| formula | symmetry | case | functional | average volume per atom [Å³ per atom] | measured |
|---|---|---|---|---|---|
| CuTbAs2 | P4/nmm | +1.5% biaxial strain in the (001) plane | SevenNet-l3i5 (machine-learned potential) | 19.2 | unstrained CuTbAs2 (P4/nmm): volume 18.83 Å³/atom (293 K, diffraction) |